Calculated properties

Within HSE06, tetragonal LiPN<sub>2</sub> (No. 122) is found to have a calculated minimum direct band gap of 6.04 eV. Within r2SCAN, orthorhombic Ga<sub>2</sub>WN<sub>4</sub> (No. 31) is found to have a calculated minimum direct band gap of 1.72 eV. rhombohedral Sr<sub>4</sub>SnTe<sub>4</sub>Se (No. 160) was studied in HSE06+D3, where its calculated minimum direct band gap equals 2.09 eV, its D<sub>calc</sub> equals 5.30 g/cm3 and its decomposition energy ΔE<sub>d</sub> (compound minus competing phases) equals 33 meV per atom. Within HSE06, rhombohedral Li<sub>5</sub>Al<sub>2</sub>CrNb<sub>2</sub>O<sub>10</sub> (No. 166) is found to have a calculated minimum direct band gap of 2.77 eV. Within HSE06, orthorhombic In<sub>8</sub>P<sub>6</sub>S<sub>3</sub> (No. 44) is found to have a calculated minimum direct band gap of 1.23 eV. Within HSE06, hexagonal Be<sub>3</sub>ScN<sub>3</sub> (No. 194) is found to have a calculated minimum direct band gap of 3.61 eV. orthorhombic Y<sub>2</sub>CuFeO<sub>5</sub> (No. 31) was studied in HSE06, where its calculated minimum direct band gap equals 2.27 eV, its D<sub>calc</sub> equals 5.07 g/cm3 and its decomposition energy ΔE<sub>d</sub> (compound minus competing phases) equals 16 meV per atom. Within r2SCAN, monoclinic Sr<sub>2</sub>RuNbO<sub>6</sub> (No. 14) is found to have a calculated minimum direct band gap of 0.21 eV and a calculated fundamental gap including spin–orbit effects of 0.06 eV. anti-Ruddlesden–Popper Ba<sub>4</sub>As<sub>2</sub>O (No. 139) was studied in HSE06, where its calculated minimum direct band gap equals 1.23 eV. monoclinic CsFeSiO<sub>4</sub> (No. 5) was studied in HSE06, where its calculated minimum direct band gap equals 4.03 eV. tetragonal Cs<sub>4</sub>Sb<sub>2</sub>IBr<sub>2</sub>Cl<sub>9</sub> (No. 123) was studied in HSEsol, where its calculated minimum direct band gap equals 0.54 eV and its D<sub>calc</sub> equals 3.80 g/cm3. Within HSE06, orthorhombic SnSiSe<sub>3</sub> (No. 72) is found to have a calculated minimum direct band gap of 0.57 eV and a calculated fundamental gap including spin–orbit effects of 0.36 eV. Sr2Al6O11 (Pnnm) was studied in HSE06, where its calculated minimum direct band gap equals 5.93 eV. Within HSE06, monoclinic Mo<sub>2</sub>B<sub>2</sub>O<sub>9</sub> (No. 6) is found to have a calculated minimum direct band gap of 3.40 eV. monoclinic PtTiO<sub>4</sub> (No. 14) (no spin) was studied in r2SCAN, where its calculated minimum direct band gap equals 0.94 eV. Within HSE06, cubic strontium peroxide (No. 205) is found to have a calculated minimum direct band gap of 5.18 eV and a calculated fundamental gap including spin–orbit effects of 5.14 eV. Fe4GeO8 (R3m) was studied in HSE06, where its calculated minimum direct band gap equals 2.52 eV. monoclinic PdIn<sub>2</sub>Se<sub>4</sub> (No. 14) was studied in r2SCAN+rVV10, where its calculated minimum direct band gap equals 1.05 eV. orthorhombic lithium indium telluride (No. 33) was studied in HSE06, where its calculated minimum direct band gap equals 2.35 eV. In experiments on LiInTe2 (chalcopyrite, I-42d), the band gap is 1.46 eV. PmScSiO5 (C2/c) was studied in r2SCAN (remark: 4f levels left out), where its calculated minimum direct band gap equals 5.06 eV. Within r2SCAN, Sr2OTe (P4/nmm) is found to have a calculated minimum direct band gap of 2.40 eV. Within r2SCAN+rVV10, monoclinic HgBe<sub>4</sub>Se<sub>5</sub> (No. 5) is found to have a calculated minimum direct band gap of 2.38 eV. monoclinic GaRuNbO<sub>6</sub> (No. 14) was studied in r2SCAN, where its calculated minimum direct band gap equals 0.56 eV. Within HSE06, hexagonal vanadium monoselenide (No. 194) is found to have a calculated minimum direct band gap of 2.94 eV. Within HSE06, hexagonal BeCN<sub>2</sub> (No. 185) is found to have a calculated minimum direct band gap of 3.50 eV. cubic bismuth oxide (No. 199) was studied in r2SCANh, where its calculated minimum direct band gap equals 3.14 eV, its D<sub>calc</sub> equals 6.56 g/cm3 and its decomposition energy ΔE<sub>d</sub> (compound minus competing phases) equals 249 meV per atom. In experiments on Bi2O3 (α, P21/c), the density is 9.39 g/cm³. In experiments on Bi2O3 (β, tetragonal, P-421c), the band gap is 2.58 eV. orthorhombic Y<sub>2</sub>NbS<sub>5</sub> (No. 58) was studied in r2SCAN+rVV10, where its calculated minimum direct band gap equals 0.06 eV. Within HSE06+D3, PtSb2S4 (P21/m) is found to have a calculated minimum direct band gap of 0.45 eV and a D<sub>calc</sub> of 6.31 g/cm3. monoclinic NiTeO<sub>4</sub> (No. 14) was studied in r2SCAN+U, where its calculated minimum direct band gap equals 1.77 eV. Within r2SCAN+U, monoclinic Co<sub>2</sub>GeO<sub>5</sub> (No. 12) is found to have a calculated minimum direct band gap of 1.67 eV. triclinic K<sub>3</sub>Ti<sub>2</sub>NH<sub>3</sub>OF<sub>15</sub> (No. 1) was studied in HSE06, where its calculated minimum direct band gap equals 3.84 eV. Within HSE06, chalcopyrite cadmium silicon arsenide is found to have a calculated minimum direct band gap of 1.51 eV. In experiments on it, the band gap is 1.55 eV.